Q: What does HSE06+D3(BJ) give for InGa₇TeSe₇ in P1?
A: The computed widest gap near the Fermi level is 1.439 eV and the computed gap between filled and empty levels is 1.439 eV.

Q: What does AM05 give for Ge-site vanadium in thortveitite-type Sc₂Ge₂O₇ (25% V doping) (remark: doubtful)?
A: The computed widest gap near the Fermi level is 3.091 eV.

As measured, MgZn3Te4 (alloy, F-43m) has a band gap of 2.4 eV (UV-vis-NIR transmittance).
Q: What does HSE06 give for MgZn3Te4 in Amm2?
A: The computed widest gap near the Fermi level is 2.175 eV and the computed gap between filled and empty levels is 2.175 eV.

In experiments on undoped SiO2 (phase not stated), the band gap is 9.0 eV (300 K).
Task: estimate the PBEsol result for Si-site Re in SiO₂ in P6₃22 (1/12 substitution) (remark: doubtful: the cell's symmetry or starting geometry may have kept it from a lower structure).
Answer: computed widest gap near the Fermi level 3.350 eV and computed gap between filled and empty levels 0.000 eV

Task: estimate the HSE06 result for Ge-site Si in Hf₃GeO₈ in I4̄2m (1/4 substitution).
Answer: computed widest gap near the Fermi level 6.336 eV and computed gap between filled and empty levels 6.336 eV

Q: What does AK13 give for B substituting for Ga (site 1 of 3) in Ga3Al5P7As in R3m (1 in 9)?
A: The computed widest gap near the Fermi level is 2.008 eV and the computed gap between filled and empty levels is 2.008 eV.

Task: estimate the r2SCAN result for Zn substituting for Si in tetragonal SiS2 in I-42d (1 in 8).
Answer: computed widest gap near the Fermi level 3.236 eV and computed gap between filled and empty levels 0.000 eV

Task: estimate the r2SCAN result for a neutral missing Ag atom (site 1 of 2) in Ag₂CdGeTe₄ in I4̄ (32-site supercell).
Answer: computed widest gap near the Fermi level 0.503 eV and computed gap between filled and empty levels 0.000 eV

Measurements on BaTiO3 (perovskite, P4mm) find a band gap of 3.3 eV (approximate).
Task: estimate the HISS+SOC result for rhombohedral BaTiO₃ in R3m.
Answer: computed widest gap near the Fermi level 4.745 eV and computed gap between filled and empty levels 4.745 eV

In experiments on undoped AgNCO (Cmcm), the optical gap is 4.0 eV (optical).
Q: What does DD-RSH-CAM give for O-site Si in AgNCO in Cmcm (1/8 substitution) (remark: doubtful)?
A: The computed widest gap near the Fermi level is 1.848 eV.

Task: estimate the PBEsol result for Ti substituting for P in BaMnP2S8 in P-3 (1 in 6) (remark: doubtful: the moment doesn't fit the electron count, so bands are partly filled on this k-mesh).
Answer: computed widest gap near the Fermi level 0.476 eV and computed gap between filled and empty levels 0.000 eV

Task: estimate the OFR2 result for CsAgS₃ in C2/c.
Answer: computed widest gap near the Fermi level 1.377 eV and computed gap between filled and empty levels 1.377 eV